Computed values

According to GGA-PBEsol, tetragonal RuTl3 in P42/mnm (remark: without LO-TO splitting) has a highest phonon wavenumber at q = 0 (without LO–TO splitting) of 212 cm⁻¹.
According to DFT-LDA, hexagonal CaSnH4 in P-6m2 has a cell volume per atom of 10.2 Å^3/atom.
At the r2SCAN meta-GGA level, monoclinic ordered Cd0.75Zn0.25Te in Cm (-3% (001) biaxial strain) shows a cell volume per atom of 32.5 Å^3/atom.
At the GGA-PBE level, Re3B in Cmcm (+1% uniaxial strain along [010]) shows a unit-cell edge length a of 2.895 angstrom, a cell length b of 9.489 angstrom, a cell length c of 7.316 angstrom, a density ρ of 18.82 g/cm3, an avg. NN distance rNN of 2.240 angstrom and a shortest Re nearest-neighbour distance of 2.225 angstrom. Experimentally, Re3B (Cmcm) has a = 2.89, b = 9.313, c = 7.258 Å (diffraction, on the paper's own axes). Experimentally, unstrained Re3B (orthorhombic, Cmcm) has a density of 19.36 g/cm³ (theoretical density from lattice).
According to DFT-LDA, trigonal ordered Mg0.5Zn0.5O in P3m1 has a unit-cell edge length a of 3.227 angstrom, a cell length c of 15.26 angstrom, a density ρ of 4.405 g/cm3, an avg. NN distance rNN of 1.951 angstrom, a shortest Zn nearest-neighbour distance of 1.953 angstrom and a largest Zn–ligand distance in the first coordination shell of 1.969 angstrom.
According to PBE+D3(BJ), trigonal SnPtS2Se2 in P-3m1 (remark: doubtful: the gap is so narrow that the bands may be inverted) has a mh* (harmonic average over directions) of 0.782 mₑ.
According to MACE-MPA-0+D3(BJ) (machine-learned potential), tetragonal BaCaTiSnO6 in I-4 has a lowest zone-center optical phonon frequency (negative if imaginary) of -89.94 cm⁻¹.
According to PBE+rVV10L, As in Pm-3m has an incompressibility of 84 GPa. Experimentally, As (R-3m) has a bulk modulus of 63.1 GPa (298 K).
At the GLLB-SC level, cubic ordered Ba0.75Sr0.25O in Pm-3m (+4.5% strain applied along the [001] axis) shows an electron band mass of 0.55 mₑ.
At the PBE+D3(BJ) level, Sb4OSe4Te in Cm (-1.5% biaxial strain in the (100) plane) shows a largest Te–ligand distance in the first coordination shell of 3.453 angstrom and an εzz (z normal to the (100) plane) of 1.355 %.
At the SevenNet-l3i5 (machine-learned potential) level, orthorhombic YCrO3 in Pnma (remark: not the ground state; without LO-TO splitting) shows a highest phonon wavenumber at q = 0 (without LO–TO splitting) of 667 cm⁻¹.
At the DFT-LDA level, tetragonal WSiO4 in P-421m (remark: doubtful: the gap is so narrow that the bands may be crossed or inverted) shows a theoretical Eg^dir of 0.209 eV.